EuO₆Ta₂ [P4/mmm], -0.8% biaxial strain in the (001) plane
functional: PET-OMat-S (machine-learned potential)
volume: 13.9 Å³/atom
expt.: unstrained EuO6Ta2 (Pmmm): volume = 13.02 Å³/atom (diffraction)

CNNbTa [R3m]
functional: PET-MAD-S 1.6 (machine-learned potential)
formation energy: -0.98 eV/atom